At the r2SCAN level, monoclinic Sc<sub>4</sub>Ga<sub>3</sub>Si<sub>5</sub> (Cm, monoclinic) shows a formation energy of -0.46 eV per atom. At the PBEsol level, tetragonal AgZnAsS<sub>4</sub> (I-4, tetragonal) (remark: without LO-TO splitting) shows a highest zone-center phonon frequency of 382 cm⁻¹. At the HSE06 level, cubic platinum digermanide (PtGe<sub>2</sub>) (Fm-3m, cubic) (constrained to the PtSn<sub>2</sub> lattice) shows a computed band gap of 0.00 eV. Measurements on unstrained PtGe2 (Pnnm) find a band gap of 0 eV (metallic, no gap). According to WC, tetragonal BaPtSn<sub>3</sub> (I4mm, tetragonal) has a density of states within about 0.2 eV of the Fermi level of 0.343 states/eV per atom. According to HSE06, hexagonal TiNiGa (P-62m, hexagonal) has a formation energy of -0.58 eV per atom. At the HSE06 level, monoclinic CsAuAlF<sub>6</sub> (C2, monoclinic) (remark: without LO-TO splitting) shows a highest zone-center phonon frequency of 644 cm⁻¹. At the HSE06 level, trigonal FeIr<sub>2</sub> (P-3m1, trigonal) shows a net magnetic moment of 1.15 μB per atom. According to LDA, hexagonal Fe<sub>3</sub>Ni (P6<sub>3</sub>/mmc, hexagonal) (remark: not the ground state) has a density of states within about 0.2 eV of the Fermi level of 1.337 states/eV per atom, a spin polarisation near the Fermi level of -75.96 % and a largest spin moment on one atom of 2.699 μB. According to HSE06, tetragonal MgZrRuCu (P4mm, tetragonal) (remark: doubtful) has a density of states within about 0.2 eV of the Fermi level of 0.501 states/eV per atom and a mean Fermi velocity of 4.332 10⁵ m/s. At the PBEsol level, monoclinic MgZnCdSe<sub>3</sub> (P2<sub>1</sub>, monoclinic) shows a mean electronic relative permittivity of 6.321 and a long-wavelength refractive index (mean over directions) of 2.514. According to r2SCAN, tetragonal lanthanum orthovanadate (under an applied pressure of 3 GPa) has a volume of 14.8 Å³ per atom. As measured, LaVO4 (P21/c) at ambient pressure has a volume of 13.90 Å³/atom (293 K, diffraction). According to BEEF-vdW, monoclinic Co<sub>2</sub>NiSn<sub>3</sub> (C2/m, monoclinic) has a density of states within about 0.2 eV of the Fermi level of 0.724 states/eV per atom. According to LDA, KGaGeS4 (I-4) has a bulk modulus of 27 GPa. According to PET-OMAD-S (machine-learned potential), Pb3ZnSe2Te2 (Amm2) has a shear modulus (Hill average) of 16.75 GPa, a Young's modulus (Hill average) of 43.81 GPa, a Poisson's ratio (Hill average) of 0.307, a longitudinal speed of sound in a polycrystal of 2.815 km/s, a transverse speed of sound in a polycrystal of 1.484 km/s and an elastic Debye temperature of 159.0 K. At the r2SCAN level, tetragonal AlGa<sub>2</sub>PSb<sub>2</sub> (I-4m2, tetragonal) shows a volume of 26.0 Å³ per atom. At the WC level, rhombohedral AuAlS<sub>2</sub> (R-3m, rhombohedral) shows a volume of 19.3 Å³ per atom.